Within r2SCAN meta-GGA, HfGa (Pnma) is found to have a volume of 18.4 Å³ per atom. In experiments on HfGa (Pbcm), the volume is 18.35 Å³/atom (diffraction).
Within r²SCAN+rVV10, orthorhombic TaI2Cl2 (Immm, orthorhombic) is found to have a volume of 30.2 Å³ per atom.
tetragonal NiIn2 (I4/mmm, tetragonal) was studied in r2SCAN meta-GGA, where its volume equals 19.5 Å³ per atom.
trigonal Co2AlSi2 (P-3m1, trigonal) was studied in r2SCAN meta-GGA, where its volume equals 12.0 Å³ per atom.
Within r2SCAN meta-GGA, NiCdBi (F-43m) is found to have a volume of 20.9 Å³ per atom.
orthorhombic yttrium hafnate (Imm2, orthorhombic) (non-spin-polarized) was studied in r2SCAN meta-GGA, where its volume equals 12.9 Å³ per atom.
Within r2SCAN meta-GGA, triclinic Zr6ZnN (P-1, triclinic) is found to have a volume of 19.7 Å³ per atom.
trigonal Sr2Bi2Te5 (P-3m1, trigonal) was studied in vdW-DF-cx, where its volume equals 35.1 Å³ per atom.
V5Se8 (C2/m) was studied in r²SCAN+rVV10, where its volume equals 19.9 Å³ per atom.
cubic gadolinium dihydride (Fm-3m, cubic) was studied in r2SCAN meta-GGA, where its volume equals 12.3 Å³ per atom. As measured, it has a volume of 12.43 Å³/atom (diffraction).
Within r2SCAN meta-GGA, orthorhombic TiCo2B4 (Immm, orthorhombic) is found to have a volume of 8.0 Å³ per atom.
nickel orthosilicate spinel was studied in r2SCAN meta-GGA, where its volume equals 9.3 Å³ per atom. As measured, it has a volume of 9.30 Å³/atom (293 K, diffraction).